In the lab, bulk Nb4CoSi (P4/mcc) shows a band gap of 0 eV (a metal, no gap).
Task: estimate the r2SCAN meta-GGA result for the (101) Nb<sub>4</sub>CoSi surface [P4/mcc] (5.8 Å slab).
Answer: calculated band-gap energy 0.00 eV

Experiment gives bulk BaCd2P2 (P-3m1) a band gap of 1.46 eV (powder, photoluminescence).
Q: What does RPBE give for the (10-11) surface of BaCd2P2 [P-3m1] (6.9 Å film)?
A: The calculated band-gap energy is 1.11 eV.

Q: What does r2SCAN+D4 give for a 2D sheet of TeSeO<sub>6</sub> [C2] (2 monolayers)?
A: The calculated band-gap energy is 3.01 eV.

Task: estimate the HSE06 hybrid DFT result for a (010)-oriented film of Zr<sub>3</sub>RuW<sub>2</sub>Si<sub>3</sub> (film thickness ca. 12 Å, Miller–Bravais indices {10-10} in the hexagonal parent, C substitution at the outermost Si positions).
Answer: calculated band-gap energy 0.00 eV

Q: What does HSE06@PBE give for the (010) ordered Sn<sub>0.5</sub>Si<sub>0.5</sub>O<sub>2</sub> surface [Pc] (10.7 Å slab)?
A: The calculated band-gap energy is 4.51 eV.

Q: What does PBE0@PBE give for the (11-20) surface of SnGeSSe [R3m] (4.0 Å film)?
A: The calculated band-gap energy is 2.42 eV.

Q: What does HSE06 hybrid DFT give for ordered Mg<sub>0.75</sub>Zn<sub>0.25</sub>O [P4/mmm]?
A: The calculated band-gap energy is 4.25 eV.

Q: What does DFT (PBE) give for ordered Sn<sub>2.5</sub>Ge<sub>0.5</sub>N<sub>4</sub> [Pm]?
A: The calculated band-gap energy is 0.31 eV.

Q: What does DFT-LDA give for the (110) LiIn surface [Pm-3m] (18.9 Å slab)?
A: The calculated band-gap energy is 0.00 eV.

In experiments on bulk ZnO (zinc blende, F-43m), the band gap is 3.27 eV.
Q: What does PBE0@PBE give for the (110) ZnO surface [F-43m] (9.7 Å slab)?
A: The calculated band-gap energy is 3.52 eV.

Q: What does optB88-vdW give for the (100) RuNbO<sub>4</sub> surface [Cmmm] (9.7 Å slab)?
A: The calculated band-gap energy is 0.00 eV.

Q: What does HSE06@PBE give for the (11-20) ordered Ge<sub>0.75</sub>Si<sub>0.25</sub> surface [R3m] (5.9 Å thick hydrogen-passivated film)?
A: The calculated band-gap energy is 2.11 eV.

Task: estimate the vdW-DF-cx result for the (100) surface of Ga3AsP2 [Cmc21] (11.6 Å film).
Answer: calculated band-gap energy 1.39 eV

Q: What does HSE06 hybrid DFT give for the (11-20) Al<sub>2</sub>NP surface [R3m] (5.2 Å slab)?
A: The calculated band-gap energy is 1.69 eV.

Q: What does PBE+D3 give for Hg<sub>2</sub>GeO<sub>4</sub> [Fddd]?
A: The calculated band-gap energy is 0.90 eV.

Task: estimate the DFT-LDA result for the (001) CoNi<sub>2</sub>Si<sub>6</sub> surface [Immm] (11.3 Å slab).
Answer: calculated band-gap energy 0.00 eV